In experiments on unstrained NiCl2 (R-3m), a = 3.478, c = 17.41 Å and the density is 3.55 g/cm³. At the rev-vdW-DF2 level, CdCl2-type NiCl2 (under biaxial strain of +2% in the (0001) plane) shows a lattice constant a of 3.518 Å, a lattice constant c of 16.74 Å, a density of 3.599 g/cm³, a mean distance to the nearest neighbour of 2.402 Å, a shortest distance from Ni to its first shell of neighbours of 2.402 Å and a longest distance from Ni to its first shell of neighbours of 2.402 Å.

At the PBE+D3(BJ) level, VBrCl (Cm) (-1% uniaxial strain parallel to [100]) shows a lattice constant a of 5.986 Å, a lattice constant b of 3.681 Å, a lattice constant c of 6.028 Å, a density of 4.161 g/cm³, a mean distance to the nearest neighbour of 2.504 Å and a shortest distance from Br to its first shell of neighbours of 2.576 Å.

When unstrained BaPb2C2O6F2 (R-3m) is measured, a = 5.186, c = 23.488 Å (293 K, diffraction). At the rev-vdW-DF2 level, BaPb2C2O6F2 (R-3m) (under biaxial strain of -1.5% in the (10-10) plane) shows a lattice constant a of 5.228 Å, a lattice constant c of 22.88 Å, a density of 6.619 g/cm³, a mean distance to the nearest neighbour of 1.709 Å, a shortest distance from C to its first shell of neighbours of 1.297 Å and a longest distance from C to its first shell of neighbours of 1.301 Å.

According to PBEsol, Ca2PbSn5 (Pmmm) has a lattice constant a of 4.720 Å, a lattice constant b of 4.722 Å, a lattice constant c of 9.447 Å, a density of 6.947 g/cm³, a mean distance to the nearest neighbour of 3.317 Å and a shortest distance from Sn to its first shell of neighbours of 3.308 Å.

According to PBEsol, ZrTi3Mo4Si8 (C2) (-2.25% uniaxial strain along [100]) has a lattice constant a of 5.779 Å, a lattice constant b of 10.39 Å, a lattice constant c of 8.445 Å, a density of 5.881 g/cm³, a mean distance to the nearest neighbour of 2.566 Å and a shortest distance from Mo to its first shell of neighbours of 2.535 Å.

At the PBEsol level, GeSi2C2 (R3m) (-0.8% biaxial strain in the (0001) plane) shows a lattice constant a of 3.181 Å, a lattice constant c of 41.79 Å, a density of 4.158 g/cm³, a mean distance to the nearest neighbour of 1.954 Å, a shortest distance from Si to its first shell of neighbours of 1.874 Å and a longest distance from Si to its first shell of neighbours of 2.358 Å.

At the r²SCAN level, SnCdSe2 (P4/mmm) (-1.2% uniaxial strain parallel to [001]) shows a lattice constant a of 4.146 Å, a lattice constant c of 5.769 Å, a density of 6.515 g/cm³, a mean distance to the nearest neighbour of 2.885 Å, a shortest distance from Se to its first shell of neighbours of 2.885 Å and a longest distance from Se to its first shell of neighbours of 2.932 Å.

Measurements on unstrained Te (hex, P3121) find a = 4.45 Å. Measurements on unstrained Te (hexagonal (trigonal symmetry), P3121) find a density of 6.24 g/cm³ (298 K). According to PBEsol, trigonal Te (P3221) (-0.8% uniaxial strain parallel to [11-20]) has a lattice constant a of 4.294 Å, a lattice constant c of 5.965 Å, a density of 6.708 g/cm³, a mean distance to the nearest neighbour of 2.904 Å, a shortest distance from Te to its first shell of neighbours of 2.903 Å and a longest distance from Te to its first shell of neighbours of 2.906 Å.

At the PBEsol level, TaTiSi2 (Cmmm) (under biaxial strain of -3% in the (001) plane) shows a lattice constant a of 3.432 Å, a lattice constant b of 4.358 Å, a lattice constant c of 7.732 Å, a density of 8.183 g/cm³, a mean distance to the nearest neighbour of 2.566 Å and a shortest distance from Ti to its first shell of neighbours of 2.548 Å.

According to PBEsol, Hf2ZrTiO8 (Pmm2) has a lattice constant a of 3.519 Å, a lattice constant b of 3.521 Å, a lattice constant c of 10.27 Å, a density of 8.145 g/cm³ and a mean distance to the nearest neighbour of 2.021 Å.

When unstrained ThGeO4 (scheelite (α), I41/a) is measured, the density is 8.05 g/cm³ (X-ray density). When unstrained ThGeO4 (scheelite, I41/a) is measured, a = 5.14, c = 11.54 Å. According to r²SCAN, scheelite-type ThGeO4 (under biaxial strain of -1.5% in the (001) plane) has a lattice constant a of 5.075 Å, a lattice constant c of 11.73 Å, a density of 8.107 g/cm³, a mean distance to the nearest neighbour of 1.861 Å, a shortest distance from Ge to its first shell of neighbours of 1.761 Å and a longest distance from Ge to its first shell of neighbours of 1.761 Å.

When ErNi10Si2 (P4/nmm) is measured, a = 8.168, c = 4.656 Å (diffraction). According to PBE, ErNi10Si2 (P4/nmm) has a lattice constant a of 8.142 Å and a lattice constant c of 4.659 Å.

According to PBE, Hf2Zr4C3N3 (C2/m) has a lattice constant a of 10.37 Å, a lattice constant b of 4.629 Å, a lattice constant c of 6.563 Å, a density of 8.889 g/cm³, a mean distance to the nearest neighbour of 2.289 Å and a β of the conventional cell of 108.4 °.

According to PBE, HfTi2SiO8 (C2/m) (under biaxial strain of +2% in the (001) plane) has a lattice constant a of 9.242 Å, a lattice constant b of 6.106 Å, a lattice constant c of 4.520 Å, a density of 5.604 g/cm³, a mean distance to the nearest neighbour of 1.895 Å and a shortest distance from Si to its first shell of neighbours of 1.807 Å.

At the PBE level, Mg8Cr2Ir15 (C2/m) shows a lattice constant a of 18.68 Å, a lattice constant b of 5.205 Å, a lattice constant c of 8.525 Å and a β of the conventional cell of 96.40 °.

According to LDA, Ta2VC3 (Immm) (under biaxial strain of -1.5% in the (100) plane) has a lattice constant a of 3.088 Å, a lattice constant b of 4.267 Å, a lattice constant c of 9.012 Å, a density of 12.56 g/cm³, a mean distance to the nearest neighbour of 2.128 Å and a shortest distance from Ta to its first shell of neighbours of 2.134 Å.

According to PBEsol, Sc2InN3 (I4/mmm) has a lattice constant a of 3.202 Å, a lattice constant c of 13.68 Å, a density of 5.842 g/cm³ and a mean distance to the nearest neighbour of 2.217 Å.

At the LDA level, In2BrI (Cm) (under biaxial strain of +2% in the (001) plane) shows a lattice constant a of 15.42 Å, a lattice constant b of 4.637 Å, a lattice constant c of 12.82 Å, a density of 5.738 g/cm³, a mean distance to the nearest neighbour of 3.073 Å and a shortest distance from Br to its first shell of neighbours of 2.975 Å.

At the r²SCAN level, PbMg5S3Se3 (Cm) (2 GPa) shows a lattice constant a of 14.88 Å, a lattice constant b of 4.127 Å, a lattice constant c of 9.978 Å, a density of 3.648 g/cm³, a mean distance to the nearest neighbour of 2.476 Å and a shortest distance from Se to its first shell of neighbours of 2.505 Å.

According to PBEsol, ScBN2 (P3m1) (4 GPa) has a lattice constant a of 3.007 Å, a lattice constant c of 4.960 Å, a density of 3.581 g/cm³ and a mean distance to the nearest neighbour of 1.677 Å.

According to PBE, Sc2VS4Cl2 (I4/mmm) has a lattice constant a of 7.138 Å, a lattice constant c of 10.10 Å, a density of 2.194 g/cm³ and a mean distance to the nearest neighbour of 2.397 Å.

According to PBE, Al2AsSb (R3m) (under biaxial strain of +2% in the (11-20) plane) has a lattice constant a of 4.279 Å, a lattice constant c of 21.16 Å, a density of 3.779 g/cm³, a mean distance to the nearest neighbour of 2.565 Å, a shortest distance from Sb to its first shell of neighbours of 2.648 Å and a longest distance from Sb to its first shell of neighbours of 2.725 Å.

According to PBE, MgZn5O6 (Cm) has a lattice constant a of 11.99 Å, a lattice constant b of 3.294 Å, a lattice constant c of 7.762 Å, a density of 5.004 g/cm³, a mean distance to the nearest neighbour of 1.997 Å and a β of the conventional cell of 104.6 °.

At the LDA level, CdZnSeTe (Pmm2) (+1% biaxial strain in the (001) plane) shows a lattice constant a of 4.239 Å, a lattice constant b of 4.288 Å, a lattice constant c of 5.925 Å, a density of 5.925 g/cm³, a mean distance to the nearest neighbour of 2.533 Å and a shortest distance from Se to its first shell of neighbours of 2.469 Å.